Computed values

CaIrPtGe2 (I-4m2) | r2SCAN | mean atomic volume 18.1 Å³ per atom
Ca2BiMnO6 (C2/m) | r²SCAN+U | mean atomic volume 12.6 Å³ per atom
Cu6 Ni6 Sr1 (Immm, orthorhombic) | r2SCAN | mean atomic volume 12.6 Å³ per atom
Ga2 Ni1 Zn8 (C2/m, monoclinic) | r2SCAN | mean atomic volume 15.0 Å³ per atom
Ga5 In2 Mg5 (C2/m, monoclinic) | r2SCAN | mean atomic volume 20.1 Å³ per atom
Al4 Au1 La2 Pt3 (P-4m2, tetragonal) | r2SCAN | mean atomic volume 19.9 Å³ per atom
Al12 In1 Mg16 (Cm, monoclinic) | r2SCAN | mean atomic volume 19.8 Å³ per atom
La8 Rh2 Ru1 (C2/m, monoclinic) | r2SCAN | mean atomic volume 33.4 Å³ per atom
Cu1 Pd2 Zr2 (P4/mbm, tetragonal) | r2SCAN | mean atomic volume 18.1 Å³ per atom
Co2 Ga1 Ho6 (Immm, orthorhombic) | r2SCAN | mean atomic volume 23.7 Å³ per atom; vs observed: volume 23.72 Å³/atom (diffraction)
Rh2 Si1 Sr1 (P6_3/mmc, hexagonal) | r2SCAN | mean atomic volume 17.8 Å³ per atom
Ir1 Ni2 Sr1 (R-3m, rhombohedral) | r2SCAN | mean atomic volume 19.4 Å³ per atom
Ce1 Gd1 I2 O2 (P4mm, tetragonal) | r²SCAN+rVV10 | mean atomic volume 24.9 Å³ per atom
Br6 Ge1 Li2 Mn1 (R3, rhombohedral) | r²SCAN+U+rVV10 | mean atomic volume 24.9 Å³ per atom
Na2BeTiS4 (I-4) | r2SCAN | mean atomic volume 22.1 Å³ per atom
Co1 La5 Sn1 (P4/mmm, tetragonal) | r2SCAN | mean atomic volume 30.2 Å³ per atom
As1 Sn1 Te3 (P2_1/m, monoclinic) | r²SCAN+rVV10 | mean atomic volume 31.2 Å³ per atom
Cu1 Dy2 Rb1 S3 Se1 (Cmcm, orthorhombic) | r2SCAN | mean atomic volume 24.0 Å³ per atom
C18H16 (P21/c) | r²SCAN+rVV10 | mean atomic volume 9.1 Å³ per atom; vs observed: volume 9.89 Å³/atom (300 K, diffraction)
B2 K2 Np1 O6 (R-3m, rhombohedral) | r2SCAN | mean atomic volume 14.1 Å³ per atom
Ag5 Se4 Te1 (P-1, triclinic) | r2SCAN | mean atomic volume 23.7 Å³ per atom
Mn3Ir (P21/m) | r2SCAN | mean atomic volume 14.0 Å³ per atom
Ba8AgAu2P (P2/m) | r2SCAN | mean atomic volume 49.1 Å³ per atom
Ba3 La1 Zn4 (P4/mmm, tetragonal) | r2SCAN | mean atomic volume 31.8 Å³ per atom
Co7 Ir3 (Amm2, orthorhombic) | r2SCAN | mean atomic volume 12.1 Å³ per atom
Y2PtSi3 (P6/mmm) | r2SCAN | mean atomic volume 19.5 Å³ per atom
TlY(SO4)2 (C2/m) | r2SCAN | mean atomic volume 17.0 Å³ per atom
Ac1 Pt2 Th1 (R-3m, rhombohedral) | r2SCAN | mean atomic volume 27.9 Å³ per atom
Al2 Lu3 (P4_2/mnm, tetragonal) | r2SCAN | mean atomic volume 23.7 Å³ per atom
Au1 Ca3 Sb1 (P2_1/m, monoclinic) | r²SCAN+rVV10 | mean atomic volume 29.1 Å³ per atom
As3 Ge1 Ni4 Y2 (P-4m2, tetragonal) | r2SCAN | mean atomic volume 15.8 Å³ per atom
Cr1 Ru6 Sc5 (Immm, orthorhombic) | r2SCAN | mean atomic volume 15.7 Å³ per atom